First-principles data

compound & symmetry & system & functional & remark & result & expt. \\
\hline
HfMoN & P3m1 & - & SevenNet-l3i5 (machine-learned potential) & - & Voigt–Reuss–Hill shear modulus 77.01 GPa; Hill-averaged Young's modulus 211.6 GPa; c11 390.5 GPa; c12 206.1 GPa; c13 243.3 GPa; c33 350.4 GPa & - \\
wurtzite SiGe & P63mc & - & GFN1-xTB (tight binding) & - & Voigt–Reuss–Hill shear modulus 38.15 GPa; Hill-averaged Young's modulus 97.99 GPa; c11 133.3 GPa; c12 52.17 GPa; c13 39.83 GPa; c33 150.6 GPa & - \\
zinc blende AlSb & - & - & PET-MAD-S 1.6 (machine-learned potential) & - & Voigt–Reuss–Hill shear modulus 26.40 GPa; Hill-averaged Young's modulus 67.55 GPa; c11 74.15 GPa; c12 39.43 GPa; c44 34.97 GPa; polycrystalline Poisson's ratio ν (Hill average) 0.279 & shear modulus = 32.5 GPa (isotropic average), Young's modulus = 83 GPa (polycrystal, 298 K), C11 = 88.34 GPa (zinc blende, 296 K, ultrasound), C12 = 44.3 GPa (cubic ZnS structure), C44 = 41.5 GPa (300 K), Poisson's ratio = 0.33 (zincblende) \\
L12 Pt3Pb & - & - & CHGNet 0.3.0 (machine-learned potential) & - & Voigt–Reuss–Hill shear modulus 21.08 GPa; Hill-averaged Young's modulus 60.87 GPa; c11 199.9 GPa; c12 171.6 GPa; c44 27.57 GPa; polycrystalline Poisson's ratio ν (Hill average) 0.444 & - \\
Cd5ZnS5Se & P3m1 & - & PET-OMAD-S (machine-learned potential) & - & Voigt–Reuss–Hill shear modulus 17.98 GPa; Hill-averaged Young's modulus 49.02 GPa; c11 82.68 GPa; c12 50.32 GPa; c13 42.04 GPa; c33 104.8 GPa & - \\
BaSe & Fm-3m & same cell size and shape as BaTe & rSCAN & - & Voigt–Reuss–Hill shear modulus 14.61 GPa; Hill-averaged Young's modulus 33.12 GPa; c11 30.48 GPa; c12 7.37 GPa; c44 17.09 GPa & - \\
IrRhAl2 & P4/mmm & - & PET-OMat-S (machine-learned potential) & - & Voigt–Reuss–Hill shear modulus 100.0 GPa; Hill-averaged Young's modulus 258.6 GPa; c11 317.1 GPa; c12 153.9 GPa; c13 155.3 GPa; c33 307.4 GPa & - \\
Sc2V2PtCu & P4/mmm & - & PET-OMat-S (machine-learned potential) & - & Voigt–Reuss–Hill shear modulus 32.79 GPa; Hill-averaged Young's modulus 88.34 GPa; c11 116.5 GPa; c12 80.29 GPa; c13 90.04 GPa; c33 112.8 GPa & - \\
LaScInN3 & Imm2 & - & DFT (PBEsol) & - & Voigt–Reuss–Hill shear modulus 36.42 GPa; Hill-averaged Young's modulus 97.85 GPa; polycrystalline Poisson's ratio ν (Hill average) 0.344; longitudinal wave speed cL in a polycrystal 4.844 km s⁻¹; S-wave velocity of the polycrystalline material 2.365 km s⁻¹ & - \\
Al3PAs2 & Imm2 & - & PET-OMat-S (machine-learned potential) & - & Voigt–Reuss–Hill shear modulus 41.32 GPa; Hill-averaged Young's modulus 104.0 GPa; polycrystalline Poisson's ratio ν (Hill average) 0.258; empirically predicted hardness HV 6.239 GPa; longitudinal wave speed cL in a polycrystal 6.290 km s⁻¹; S-wave velocity of the polycrystalline material 3.590 km s⁻¹ & - \\
ScAlO3 & R32 & - & MACE-MPA-0 (machine-learned potential) & - & Voigt–Reuss–Hill shear modulus 97.55 GPa; Hill-averaged Young's modulus 249.9 GPa; c11 350.8 GPa; c12 144.8 GPa; c13 108.7 GPa; c33 297.9 GPa & ScAlO3 (perovskite, Pnma): shear modulus = 140 GPa (isotropic aggregate value) \\
Mn3CoNi8 & P4/mmm & - & MEAM (force field) & - & Voigt–Reuss–Hill shear modulus 71.86 GPa; Hill-averaged Young's modulus 189.9 GPa; c11 240.3 GPa; c12 143.2 GPa; c13 145.3 GPa; c33 244.8 GPa & - \\
Hg2MgTe3 & P3m1 & - & AM05 & doubtful: the k-mesh, or the interpolation on it, may be too coarse & Voigt–Reuss–Hill shear modulus 12.08 GPa; Hill-averaged Young's modulus 32.74 GPa; c11 59.81 GPa; c12 31.19 GPa; c13 24.81 GPa; c33 58.20 GPa & - \\
Hg6SSe5 & P3m1 & - & Stillinger-Weber (force field) & - & Voigt–Reuss–Hill shear modulus 19.61 GPa; Hill-averaged Young's modulus 52.48 GPa; c11 81.90 GPa; c12 42.42 GPa; c13 38.23 GPa; c33 85.58 GPa & - \\
WTaCAl & R3m & - & MACE-MPA-0 (machine-learned potential) & - & Voigt–Reuss–Hill shear modulus 56.19 GPa; Hill-averaged Young's modulus 152.5 GPa; c11 297.2 GPa; c12 117.5 GPa; c13 115.8 GPa; c33 304.2 GPa & - \\
TiNbCN & P4/mmm & - & PET-MAD-S 1.6 (machine-learned potential) & - & Voigt–Reuss–Hill shear modulus 163.0 GPa; Hill-averaged Young's modulus 402.5 GPa; c11 451.0 GPa; c12 193.1 GPa; c13 100.1 GPa; c33 586.7 GPa & TiNbCN (alloy, Fm-3m): Young's modulus = 460 GPa (sound velocity) \\
ZrTa & Cmmm & - & EAM (force field) & - & Voigt–Reuss–Hill shear modulus 52.25 GPa; Hill-averaged Young's modulus 140.2 GPa; polycrystalline Poisson's ratio ν (Hill average) 0.342; longitudinal wave speed cL in a polycrystal 4.417 km s⁻¹; S-wave velocity of the polycrystalline material 2.164 km s⁻¹; elastic-constant Debye temperature TD 265.5 K & - \\
NaAg2PS4 & I-42m & - & PET-OMat-S (machine-learned potential) & - & Voigt–Reuss–Hill shear modulus 15.52 GPa; Hill-averaged Young's modulus 41.40 GPa; c11 65.73 GPa; c12 34.07 GPa; c13 32.83 GPa; c33 48.38 GPa & - \\
Mn3Se2 & P4mm & - & PET-OMat-S (machine-learned potential) & - & Voigt–Reuss–Hill shear modulus 30.71 GPa; Hill-averaged Young's modulus 76.91 GPa; polycrystalline Poisson's ratio ν (Hill average) 0.252; longitudinal wave speed cL in a polycrystal 3.792 km s⁻¹; S-wave velocity of the polycrystalline material 2.183 km s⁻¹; elastic-constant Debye temperature TD 282.7 K & - \\
MnFeCo3Ni3 & P-4m2 & - & MEAM (force field) & - & Voigt–Reuss–Hill shear modulus 76.84 GPa; Hill-averaged Young's modulus 203.7 GPa; c11 264.8 GPa; c12 168.2 GPa; c13 154.8 GPa; c33 266.6 GPa & - \\
CuAu-ordered InGaSb2 & P-4m2 & - & MACE-MPA-0 (machine-learned potential) & - & Voigt–Reuss–Hill shear modulus 21.03 GPa; Hill-averaged Young's modulus 54.60 GPa; c11 78.92 GPa; c12 18.05 GPa; c13 37.15 GPa; c33 63.53 GPa & - \\
WMoN2 & Pmc21 & - & SevenNet-l3i5 (machine-learned potential) & - & Voigt–Reuss–Hill shear modulus 108.3 GPa; Hill-averaged Young's modulus 293.1 GPa; polycrystalline Poisson's ratio ν (Hill average) 0.353; longitudinal wave speed cL in a polycrystal 6.214 km s⁻¹; S-wave velocity of the polycrystalline material 2.963 km s⁻¹; elastic-constant Debye temperature TD 455.2 K & - \\
GaN & P63/mmc & - & DFT (PBEsol) & - & Voigt–Reuss–Hill shear modulus 53.18 GPa; Hill-averaged Young's modulus 147.6 GPa; relative energy vs. the wurtzite polymorph 574.2 meV per atom; polycrystalline Poisson's ratio ν (Hill average) 0.388 & GaN (P63mc): shear modulus = 118 GPa, Young's modulus = 295 GPa (nanoindentation), Poisson's ratio = 0.255 (isotropic average of measured elastic constants) \\
perovskite RbMnF3 & Pm-3m & - & PET-OMat-S (machine-learned potential) & - & Voigt–Reuss–Hill shear modulus 29.18 GPa; Hill-averaged Young's modulus 75.34 GPa; polycrystalline Poisson's ratio ν (Hill average) 0.291; longitudinal wave speed cL in a polycrystal 4.920 km s⁻¹; S-wave velocity of the polycrystalline material 2.671 km s⁻¹; elastic-constant Debye temperature TD 351.9 K & shear modulus = 34.1 GPa, Poisson's ratio = 0.283 (perovskite (cubic), 295 K, Hill average from single-crystal constants, ultrasonic pulse), longitudinal speed of sound = 5.115 km/s (cubic perovskite, 300 K, isotropic Hill average of measured single-crystal elastic constants, ultrasonic pulse), transverse speed of sound = 2.811 km/s (perovskite (cubic), 295 K, Hill average from single-crystal constants, ultrasonic pulse), Debye temperature = 375 K (300 K, from elastic constants) \\
Mg3Al4 & C2/m & - & EAM (force field) & doubtful: it relaxed to a cell whose proportions differ from the given one's by over 8% & Voigt–Reuss–Hill shear modulus 19.53 GPa; Hill-averaged Young's modulus 52.12 GPa & - \\
Cd3Hg2S3Se2 & R3m & - & PBEsol+D3 & - & Voigt–Reuss–Hill shear modulus 13.82 GPa; Hill-averaged Young's modulus 38.99 GPa; c11 96.80 GPa; c12 64.02 GPa; c13 56.94 GPa; c33 102.4 GPa & - \\
GaAlS3 & C2/m & - & MACE-MPA-0+D3(BJ) (machine-learned potential) & - & Voigt–Reuss–Hill shear modulus 39.76 GPa; Hill-averaged Young's modulus 103.1 GPa & - \\
Pt3Au & Pm-3m & same cell size and shape as Fe3Au & PET-OMat-S (machine-learned potential) & - & Voigt–Reuss–Hill shear modulus 109.7 GPa; Hill-averaged Young's modulus 308.5 GPa; c11 614.5 GPa; c12 514.8 GPa; c44 184.6 GPa; polycrystalline Poisson's ratio ν (Hill average) 0.406 & - \\
BaSrIn4Bi4 & P-3m1 & - & PET-OMat-S (machine-learned potential) & - & Voigt–Reuss–Hill shear modulus 15.20 GPa; Hill-averaged Young's modulus 38.88 GPa; c11 54.08 GPa; c12 22.07 GPa; c13 17.51 GPa; c33 44.18 GPa & - \\
wurtzite GaP & P63mc & - & GFN1-xTB (tight binding) & - & Voigt–Reuss–Hill shear modulus 38.69 GPa; Hill-averaged Young's modulus 97.82 GPa; c11 125.6 GPa; c12 46.57 GPa; c13 32.82 GPa; c33 146.4 GPa & GaP (F-43m): shear modulus = 55.3 GPa (isotropic average of measured elastic constants), Young's modulus = 139 GPa (polycrystal, 298 K) \\
PbAl2HfO6 & P-3m1 & - & SevenNet-l3i5 (machine-learned potential) & - & Voigt–Reuss–Hill shear modulus 53.14 GPa; Hill-averaged Young's modulus 142.2 GPa; c11 179.4 GPa; c12 107.0 GPa; c13 127.0 GPa; c33 286.0 GPa & - \\
Ti2NiAl3 & Pmm2 & - & EAM (force field) & - & Voigt–Reuss–Hill shear modulus 33.29 GPa; Hill-averaged Young's modulus 88.36 GPa; polycrystalline Poisson's ratio ν (Hill average) 0.327; longitudinal wave speed cL in a polycrystal 5.660 km s⁻¹; S-wave velocity of the polycrystalline material 2.869 km s⁻¹; elastic-constant Debye temperature TD 379.1 K & - \\